When WMoIrCo [Pmmm] (-1.2% (001) biaxial strain) is calculated with PET-OMat-S (machine-learned potential) (remark: without LO-TO splitting), the top zone-centre optical mode is 220 cm^-1.
When WNbCu3Al3 [P4mm] is calculated with r2SCAN+rVV10+SOC, the theoretical band gap is 0.00 eV.
We ran MS2 on SnGeSi2O8 [Immm] and found that its volume per atom is 9.2 Å³/atom.
When Cr3Fe3Ir2N2 [Fmmm] is calculated with PET-OMat-S (machine-learned potential), the G_VRH is 111.3 GPa, the Young's modulus E in the Hill approximation is 266.4 GPa, the highest Γ-point phonon frequency of the simulation cell is 668.6 cm^-1, the ν_VRH is 0.197, the polycrystalline P-wave velocity is 5.176 km/s and the S-wave velocity of the polycrystalline material is 3.180 km/s.
When Ba8PdPtP2 [C2/m] is calculated with HSE06 hybrid DFT, the theoretical band gap is 0.00 eV.
We ran DFT (PBEsol) on LiAgGa2Te4 [I-4] (uniaxial strain ε = +1.2% along [110]) and found that its lowest ω_opt(Γ) (< 0 if imaginary) is 35.75 cm^-1.
We ran DFT-LDA on CaZn4Te5 [I-4m2] and found that its ΔHf is -0.55 eV per atom.
We ran EAM (force field) on Ti2NiAl8 [P4/mmm] and found that its bulk modulus B is 65 GPa.
We ran DFT (PBEsol) on YMn2Sn2 [I4/mmm] (remark: not the ground state) and found that its N(E) within ~0.2 eV of EF is 0.659 states/eV per atom, its spin polarisation in the vicinity of the Fermi level is -23.22 % and its max. atomic spin moment ms is 2.488 Bohr magnetons.
We ran r2SCAN meta-GGA on Lu2O3 [Pnma] and found that its calculated density is 11.08 g/cm³, its mean nearest-neighbour distance is 2.215 angstrom, its cell length a is 5.853 angstrom, its cell length b is 3.228 angstrom, its lattice constant c is 12.63 angstrom and its mean radius of the first coordination shell around the lutetium site is 2.333 angstrom. Experiment gives Lu2O3 (cubic, Ia-3) a density of 9.41 g/cm³ (298 K).
When BaAgSeF [P4/nmm] is calculated with DFT (PBEsol), the volume per atom is 21.5 Å³/atom.
When Al3InSi2S2 [C2] is calculated with r2SCAN meta-GGA, the volume per atom is 22.9 Å³/atom.
When MnSn4 [Fmmm] is calculated with PET-OMat-S (machine-learned potential), the volume per atom is 24.8 Å³/atom.
When AlGa2PBi2 [I-4m2] is calculated with DFT-LDA, the N(E) within ~0.2 eV of EF is 0.062 states/eV per atom, the G_VRH is 30.22 GPa, the Young's modulus E in the Hill approximation is 76.83 GPa, the second-order elastic constant C11 is 100.5 GPa, the second-order elastic constant C12 is 26.31 GPa and the second-order elastic constant C13 is 40.80 GPa.
When Ti6Nb3NiPd2 [Cmmm] is calculated with PET-OMat-S (machine-learned potential), the volume per atom is 16.3 Å³/atom.
When Hf2Mo [I4/mmm] (on the lattice of Nb2Mo) is calculated with r2SCAN meta-GGA, the mean nearest-neighbour distance is 2.736 angstrom and the Hf-site bond length averaged over the 14 nearest neighbours is 3.014 angstrom.
We ran DFT (PBEsol) on InAl2PAs2 [Imm2] (at 2 GPa) (remark: without LO-TO splitting) and found that its top zone-centre optical mode is 441 cm^-1.
When Sr2Sb2O7 weberite is calculated with HSE06 hybrid DFT, the volume per atom is 13.6 Å³/atom.
When 3R-MoS2 (+3% strain along the [11-20] axis, no transverse cell relaxation) is calculated with BEEF-vdW (remark: without LO-TO splitting), the top zone-centre optical mode is 445 cm^-1. Experimentally, unstrained MoS2 (P63/mmc) has a highest zone-centre phonon of 470 cm⁻¹ (300 K, infrared reflectivity).
We ran PET-OMAD-S (machine-learned potential) on Zr2SeS [Imma] and found that its S-wave velocity of the polycrystalline material is 2.633 km/s and its Debye temperature from elastic constants is 331.3 K.
We ran optB88-vdW on Li2MgSnSe3S [P1] and found that its ΔHf is -1.10 eV per atom.
We ran HSE06 hybrid DFT on YNiSb [F-43m] and found that its theoretical band gap is 0.48 eV.
When NbIrPb [F-43m] is calculated with DFT (PBEsol), the ν_VRH is 0.349, the polycrystalline P-wave velocity is 4.348 km/s, the S-wave velocity of the polycrystalline material is 2.091 km/s and the Debye temperature from elastic constants is 256.5 K.
We ran HSE06 hybrid DFT on K2NbF4 [I4/mmm] (remark: doubtful: it relaxed to a cell whose proportions differ from the given one's by over 8%) and found that its volume per atom is 18.4 Å³/atom.
We ran PET-OMAD-S (machine-learned potential) on Hg3ZnSeTe3 [R3m] (remark: without LO-TO splitting) and found that its top zone-centre optical mode is 181 cm^-1.
We ran HISS on MgV2Rh3 [P4/mmm] and found that its lowest ω_opt(Γ) (< 0 if imaginary) is 62.10 cm^-1.
We ran DFT-LDA on Ag7Cu [Fmmm] and found that its volume per atom is 15.5 Å³/atom.
When ordered PbSe0.8Te0.2 [R-3m] is calculated with optB88-vdW (remark: doubtful), the hole effective mass mh* harmonically averaged over directions is 0.129 m0.
We ran BLYP on MgHg2WN4 [I-42m] and found that its hole effective mass mh* harmonically averaged over directions is 2.980 m0.
When NiCuZnAl [P4mm] is calculated with DFT (PBEsol), the bulk modulus B is 151 GPa.
When Cd2OS [P3m1] (at 1 GPa) is calculated with SevenNet-l3i5 (machine-learned potential), the lowest ω_opt(Γ) (< 0 if imaginary) is 41.69 cm^-1.
We ran PET-OMat-S (machine-learned potential) on ordered CdS0.2Se0.8 [R3m] (remark: without LO-TO splitting) and found that its top zone-centre optical mode is 258 cm^-1.